cesium silver arsenide (Cs2AgAs) in Cmcm (ε_biax = +1.5% in the (001) plane) was studied in r²SCAN, where its longest distance from Ag to its first shell of neighbours equals 2.546 Å and its strain normal to the (001) plane equals -1.340 %.
Within GW (G0W0 from r2SCAN), Cu2CdSiS2Se2 in Fmm2 (under 2 GPa pressure) is found to have a calculated band gap of 1.55 eV.
Within r²SCAN, aluminum oxide (Al2O3) in R3m (ε_biax = +3% in the (0001) plane) (remark: without LO-TO splitting) is found to have a highest zone-center phonon of 756 cm⁻¹. Experimentally, unstrained Al2O3 (corundum, R-3c) has a highest zone-centre phonon of 751 cm⁻¹ (ceramic, Raman backscattering).
B3P2N in P3m1 was studied in PET-OMat-S (machine-learned potential), where its shear modulus (Hill average) equals 125.7 GPa, its Young's modulus (Hill average) equals 308.2 GPa, its elastic constant C11 equals 321.1 GPa, its elastic constant C12 equals 141.5 GPa, its elastic constant C13 equals 68.22 GPa and its elastic constant C33 equals 498.6 GPa.
Within BEEF-vdW, calcium aluminum arsenide (Ca4AlAs) in P4/mmm is found to have a volume of 32.8 Å³ per atom.
Within PBEsol, barium nickel oxide (BaNiO3) in P6_3mc is found to have a lattice constant a of 5.587 Å, a lattice constant c of 4.792 Å, a density of 6.256 g/cm³ and a mean distance to the nearest neighbour of 2.054 Å. Measurements on it find a = 5.631, c = 4.808 Å (diffraction).
Pd2Cu2Sn intermetallic in I4mm was studied in HSE06, where its density of states within about 0.2 eV of the Fermi level equals 0.269 states/eV per atom.
Within SevenNet-0 (machine-learned potential), CaGa2SiP3N in Cm is found to have a shear modulus (Hill average) of 21.28 GPa, a Young's modulus (Hill average) of 57.18 GPa, a highest zone-centre vibration of the computed cell of 663.0 cm⁻¹, a Poisson's ratio (Hill average) of 0.344, a longitudinal speed of sound in a polycrystal of 5.080 km/s and a transverse speed of sound in a polycrystal of 2.479 km/s.
NiCuAg3 intermetallic in Cm (under 16 GPa pressure) was studied in PBEsol+DMFT, where its largest lasting moment of a d shell in the paramagnet equals 0.199 μB, its largest instantaneous moment of a d shell equals 0.957 μB and its mass enhancement of the quasiparticles equals 1.534.
Within r²SCAN, strontium magnesium copper silicide (SrMgCu2Si2) in P-3m1 (remark: without LO-TO splitting) is found to have a highest zone-center phonon of 306 cm⁻¹.
YRhPtPd in Pmmm was studied in MACE-MPA-0 (machine-learned potential), where its shear modulus (Hill average) equals 56.20 GPa, its Young's modulus (Hill average) equals 148.4 GPa, its Poisson's ratio (Hill average) equals 0.320, its longitudinal speed of sound in a polycrystal equals 4.269 km/s, its transverse speed of sound in a polycrystal equals 2.195 km/s and its elastic Debye temperature equals 281.6 K.
Within r2SCAN+D3(BJ), InGa3Se4I4 in P1 is found to have a mean distance from In to its 4 nearest neighbours of 2.652 Å.
lanthanum bismuth gallium oxide (LaBiGa2O6) in Imm2 was studied in PBEsol, where its shear modulus (Hill average) equals 71.32 GPa, its Young's modulus (Hill average) equals 187.7 GPa, its Poisson's ratio (Hill average) equals 0.316, its longitudinal speed of sound in a polycrystal equals 5.657 km/s and its transverse speed of sound in a polycrystal equals 2.933 km/s.
cesium lithium gold fluoride (Cs2LiAuF6) in I4/mmm was studied in LDA, where its volume equals 15.8 Å³ per atom.
thallium cadmium rhodium chloride (TlCdRhCl6) in P312 (ε_biax = -0.5% in the (10-10) plane) was studied in HSE06, where its lowest optical phonon at the zone centre (negative if imaginary) equals 30.71 cm⁻¹.
Within r2SCAN+SOC, scandium zirconium germanide (ScZrGe4) in F-43m is found to have a volume of 18.5 Å³ per atom.
Within rVV10, cobalt platinum selenide (CoPtSe4) in P2/m (+3% axial strain in the [010] direction) is found to have a lowest optical phonon at the zone centre (negative if imaginary) of 105.0 cm⁻¹.
MgZn3Se3Te in P3m1 (-1% biaxial strain in the (11-20) plane) was studied in PET-OMAD-S (machine-learned potential), where its lowest optical phonon at the zone centre (negative if imaginary) equals 35.05 cm⁻¹.
MnP-type NiSi in Pnma (+0.75% axial strain in the [010] direction) was studied in SOGGA, where its density of states within about 0.2 eV of the Fermi level equals 0.247 states/eV per atom, its energy relative to the unstrained cell equals 0.224 meV/atom and its uniaxial stress, positive in tension equals 0.888 GPa.
rubidium potassium iodide (RbK2I3) in P-3m1 was studied in PBEsol, where its static dielectric constant equals 5.4.
Within HSE06, gadolinium iridium silicide (GdIr2Si2) in I4/mmm (ε_biax = -2% in the (001) plane) is found to have a density of states within about 0.4 eV of the Fermi level of 0.246 states/eV per atom, a largest spin moment on one atom of 7.152 μB, an energy relative to the unstrained cell of 18.27 meV/atom and a mean in-plane stress, positive in tension of -9.104 GPa.
NaAgCdGeSe4 in I-4 (+0.5% axial strain in the [100] direction) was studied in r²SCAN (remark: without LO-TO splitting), where its highest zone-center phonon equals 274 cm⁻¹.
Within r2SCAN+rVV10, MnPtNi4 intermetallic in Cmmm (+1.5% axial strain in the [100] direction) is found to have a magnetic moment of 1.17 μB per atom.
ScB3N4 in P-4m2 was studied in HSE06, where its calculated band gap equals 1.26 eV.
Within PET-OMat-S (machine-learned potential), Y2PtCu intermetallic in Amm2 is found to have a volume of 22.0 Å³ per atom.
Within OFR2, ScCu4In intermetallic in F-43m is found to have a density of states within about 0.2 eV of the Fermi level of 0.106 states/eV per atom.
manganese nitride (Mn6N) in P-31m (ε_biax = +0.8% in the (0001) plane) was studied in r²SCAN, where its strain normal to the (0001) plane equals -0.678 %.
V6WMo intermetallic in P4/mmm was studied in rMS-RPBEl, where its density of states within about 0.2 eV of the Fermi level equals 1.441 states/eV per atom.
Within PBEsol, Na2LaScSeS3 in Pm (ε_biax = +1% in the (010) plane) is found to have a lowest optical phonon at the zone centre (negative if imaginary) of 62.79 cm⁻¹, a mean electronic relative permittivity of 6.011 and a long-wavelength refractive index (mean over directions) of 2.452.
Within r2SCAN+rVV10, PtGeSe2Te2 in P-1 (remark: doubtful: it relaxed to a cell whose proportions differ from the given one's by over 8%) is found to have a longitudinal speed of sound in a polycrystal of 2.860 km/s, a transverse speed of sound in a polycrystal of 1.643 km/s and an elastic Debye temperature of 186.3 K.
B4 MgSe (ε_biax = -1% in the (0001) plane) was studied in r²SCAN, where its strain normal to the (0001) plane equals 0.893 %.
Rh10SnPb intermetallic in C2/m was studied in r²SCAN, where its mean distance from Sn to its 12 nearest neighbours equals 2.782 Å and its mean distance from Pb to its 12 nearest neighbours equals 2.798 Å.